DFT results

Within GFN1-xTB (tight binding), NbMoS4 [P-6m2] is found to have a volume per atom of 17.0 Å^3/atom. TaInSe2 [P-6m2] was studied in MACE-MPA-0 (machine-learned potential), where its volume per atom equals 24.2 Å^3/atom. HfTiZr2N4 [Cm] (SL with (m, n) = (1, 1)) was studied in PET-OMat-S (machine-learned potential), where its G_H equals 134.1 GPa, its E_VRH equals 338.8 GPa, its frequency of the highest optical mode at Γ in the computed cell equals 538.5 1/cm, its isotropic Poisson ratio (VRH) equals 0.263, its isotropic aggregate V_P equals 7.039 km/s and its isotropic aggregate V_S equals 3.990 km/s. Within PBEsol+D3, cubic CsPbBr3 [Pm-3m] is found to have a harmonic average of the effective mass of holes over crystal directions of 0.110 m₀. In experiments on CsPbBr3 (Pnma), the hole mass is 0.24 m_e (single crystal, angle-resolved photoelectron spectroscopy). Within PBEsol, La2MnCoSiGe [Pmm2] (SL with (m, n) = (1, 1)) is found to have an enthalpy of formation of -0.59 eV/atom. Within revPBE, Be2Fe2CoNiSi2 [P-4m2] (SL with (m, n) = (1, 1)) is found to have an electronic density of states near the Fermi level (within about 0.4 eV) of 0.331 states/eV per atom. Within PBEsol, SrSeS [Cmmm] (SL with (m, n) = (1, 1)) is found to have a theoretical band gap E_g of 0.79 eV. Nb2TiMoN4 [P-3m1] (SL with (m, n) = (2, 2)) was studied in PBE, where its volume per atom equals 10.4 Å^3/atom. Within vdW-DF2, HfCo2 [Fd-3m] is found to have an enthalpy of formation of -0.33 eV/atom. When HfCo2 (Fd-3m) is measured, the formation enthalpy is -118.2 kJ/mol (298 K, direct synthesis calorimetry). Within MACE-MPA-0+D3(BJ) (machine-learned potential), a sheet of MoSTe (two layers, parallel, S over a hollow) is found to have an interlayer binding energy of the bilayer of 0.495 J/m². A sheet of ZrAsBr (two layers, parallel, As over As) was studied in LDA (remark: doubtful), where its CBM depth below vacuum equals 3.90 eV. MgZnTe2 [P-4m2] was studied in HSE06@PBE, where its theoretical band gap E_g equals 2.41 eV. A sheet of PbSe (two layers, turned 180°, Pb over Pb) was studied in LDA, where its theoretical band gap E_g equals 0.41 eV. Within PBE, LaGeSn [I-4m2] is found to have an electronic density of states near the Fermi level (within about 0.4 eV) of 0.487 states/eV per atom. PtPdTe2Se2 [P2] (SL with (m, n) = (2, 2)) was studied in PBEsol, where its Se–neighbour distance averaged over the 3 closest atoms equals 2.553 Å and its Te–neighbour distance averaged over the 3 closest atoms equals 2.663 Å. Within r2SCAN+rVV10, Mo2S2TeSe [R3m] (SL with (m, n) = (1, 1)) is found to have an elastic stiffness coefficient c33 of 47.66 GPa, an elastic stiffness coefficient c44 of 15.08 GPa and an isotropic Poisson ratio (VRH) of 0.229. A nanosheet of PbHgTe2 was studied in rev-vdW-DF2, where its enthalpy of formation equals 0.02 eV/atom. MnFeNi [I4mm] was studied in r²SCAN, where its magnetization M equals 2.15 μ_B/atom. Within MACE-MPA-0+D3(BJ) (machine-learned potential), Mg2CdZnSe2S2 [C2/m] (SL with (m, n) = (2, 2)) is found to have a bulk modulus K of 74 GPa. A nanosheet of Bi2Te3 (bilayer, one layer rotated by 180°, Te over deeper-lying Te) was studied in rSCAN (remark: doubtful), where its IP equals 5.14 eV. Within PBE+D3(BJ), a nanosheet of CdInAlS4 (2L, parallel orientation, S eclipsing S) is found to have a length of lattice vector a of 3.832 Å, a mean nearest-neighbour (NN) spacing of 2.375 Å, a vertical distance between the top and bottom atoms of 22.73 Å and a distance between the centres of the two layers of 13.23 Å. Within PBE0@PBE, a nanosheet of SnBiSbS4 (2L, parallel orientation, S eclipsing S) is found to have a theoretical band gap E_g of 1.49 eV. A15 Nb3Sn [Pm-3n] was studied in r²SCAN (remark: doubtful), where its electronic density of states near the Fermi level (within about 0.4 eV) equals 1.027 states/eV per atom. Within r²SCAN, a nanosheet of MoSe2 (bilayer, 180° twist, Se above a hollow site) is found to have a CBM depth below vacuum of 3.98 eV. ferroelectric LiNbO3 [R3c] was studied in PBE, where its theoretical band gap E_g equals 3.48 eV. In the lab, LiNbO3 (R3c) shows an optical gap of 3.68 eV (direct, stoichiometric composition). A nanosheet of BiSbTe3 was studied in PBE+D3(BJ) (remark: doubtful), where its IP equals 5.10 eV. A nanosheet of InS (parallel-stacked bilayer, S on top of In) was studied in PBEsol+D3(BJ), where its CBM depth below vacuum equals 4.72 eV. Within PBE, a sheet of HfSTe (remark: doubtful) is found to have an IP of 4.75 eV. Within PBEsol+D3, HgZnSeS [R3m] (SL with (m, n) = (4, 4)) is found to have a volume per atom of 23.7 Å^3/atom. ScGaIn2O6 [P-6m2] (SL with (m, n) = (1, 1)) was studied in SevenNet-l3i5+D3(BJ) (machine-learned potential), where its Θ_D (elastic) equals 468.0 K. Within r²SCAN, δ-HfN is found to have an electronic density of states near the Fermi level (within about 0.4 eV) of 0.288 states/eV per atom. Within PET-OMat-S (machine-learned potential), CoRhNi2Cu2 [Pmm2] (SL with (m, n) = (1, 1)) is found to have an enthalpy of formation of 0.09 eV/atom.